DFT results

According to r2SCAN meta-GGA, a (100) slab of CdSn2O3 (#12) (film thickness 4.6 Å) has an ionization energy of 4.39 eV.
At the r2SCAN meta-GGA level, a neutral hafnium monovacancy in ordered Hf0.5Zr0.5Se2 (#119) (30-atom simulation cell, with respect to the elemental phases) (remark: doubtful: it includes the strain energy of another functional's geometry) shows a formation enthalpy of 6.75 eV.
At the DFT (PBE) level, MgPbSSe (R3m) shows a compression modulus of 57 GPa.
At the SevenNet-l3i5 (machine-learned potential) level, K2AgInBr6 (#225) shows a highest Gamma-point phonon wavenumber of the calculated cell of 168.4 cm-1.
At the r2SCAN meta-GGA level, SnMoS2Se2 (#8) shows a calculated band gap Eg of 0.00 eV.
According to DFT (PBEsol), a (010) slab of ordered PdGe0.5Si0.5 (#26) (film thickness 18.5 Å) has an average distance from each atom to its closest neighbor of 2.442 Å, a geometric slab thickness excluding atomic radii of 17.21 Å and a min. internuclear distance of 2.360 Å.
At the r²SCAN+SOC level, a (110) slab of Zr2CN (#123) (film thickness 6.9 Å) (remark: doubtful: it includes the strain energy of another functional's geometry) shows a specific surface energy of 1.59 J/m^2.
According to HSE06@PBE, the (010) surface of SiO2 (Cc) (8.8 Å film) has a calculated Eg (direct) of 3.574 eV. In the lab, bulk SiO2 (P42/mnm) shows an optical gap of 8.75 eV (single crystal, 290 K, optical absorption threshold).
According to PBE+D3(BJ), a free-standing 2D crystal of NbWTe4 (#8) (4 monolayers) has a cleaving energy of 0.68 J/m^2.
At the PET-OMAD-S (machine-learned potential) level, HfTiN (#31) shows a compression modulus of 178 GPa.
At the DFT (PBE) level, a (100) slab of TlBiSSe (#12) (film thickness 15.1 Å) shows a specific surface energy of 0.12 J/m^2.
According to r2SCAN meta-GGA, TaP (#225) has a density of electronic states g(E) within roughly 0.4 eV on either side of the Fermi level of 0.601 states/eV per atom.
At the DFT (PBEsol) level, a (100) slab of Ga3PAs2 (#44) (film thickness 5.9 Å) shows an ionization energy of 5.12 eV.
According to optB88-vdW, a neutral O vacancy (4-fold site) in monoclinic ZrO2 (P21/c) (24-atom cell, Zr-rich) (remark: doubtful: it includes the strain energy of another functional's geometry) has a formation enthalpy of 0.89 eV.
At the DFT (PBE) level, a neutral oxygen monovacancy (site 4 of 8) in Ba4FeNiO8 (#7) (simulation box of 28 atoms) shows a mean radial displacement of the defect's first coordination shell (positive outward) of 0.362 Å and a maximum host-atom displacement Δr_max of 0.739 Å.
At the DFT (PBEsol) level, a neutral magnesium monovacancy (6-fold site) in Mg2Pd3O8 (#186) (simulation box of 26 atoms) shows a mean radial displacement of the defect's first coordination shell (positive outward) of 0.059 Å and a maximum host-atom displacement Δr_max of 1.155 Å.
At the DFT (PBE) level, a neutral silicon monovacancy in CuGa2SiN4 (#187) (simulation box of 32 atoms) (remark: doubtful: the cell isn't fully relaxed) shows a density of electronic states g(E) within roughly 0.4 eV on either side of the Fermi level of 0.401 states/eV per atom.
According to DFT-LDA, carbon replacing nitrogen in InN (25% C substitution) (remark: doubtful) has a total spin moment per cell of 0.112 Bohr magnetons and a highest spin moment of any atom of 0.027 Bohr magnetons.
At the HSE06 hybrid DFT level, Nb substituting for Ti (site 3 of 3) in ZrTi3O8 (Pm) (1 in 6) shows a calculated energy gap between occupied and unoccupied states of 0.000 eV.
At the r2SCAN meta-GGA level, a neutral tungsten monovacancy in ordered W0.5Mo0.5 (#74) (simulation box of 36 atoms) shows a mean radial displacement of the defect's first coordination shell (positive outward) of -0.011 Å and a maximum host-atom displacement Δr_max of 0.030 Å.
At the DFT (PBE) level, a sheet of Ta3PtS8 shows a WF of 5.10 eV.
At the DFT-LDA level, CsSc3Au2Te6 (C2/m) (remark: doubtful) shows a polycrystalline shear modulus in the Voigt-Reuss-Hill approximation of 20.38 GPa, a Young's modulus E in the Hill approximation of 52.28 GPa, an isotropic Poisson ratio (VRH) of 0.282, a longitudinal sound velocity vl (polycrystalline) of 3.132 km s⁻¹, a vt (polycrystal) of 1.724 km s⁻¹ and a Debye temperature derived from elastic moduli of 186.6 K.
At the DFT (PBEsol) level, a (110) slab of TaNiSi (#216) (film thickness 6.0 Å) shows a specific surface energy of 2.19 J/m^2.
According to HSEsol, chlorine replacing oxygen (site 3 of 10) in YScSiO5 (#5) (on 1 of 20 sublattice sites) has a calculated maximum bandgap in the neighbourhood of the Fermi energy of 5.071 eV, a calculated energy gap between occupied and unoccupied states of 1.214 eV, a total spin moment per cell of 1 Bohr magnetons and a highest spin moment of any atom of 0.446 Bohr magnetons.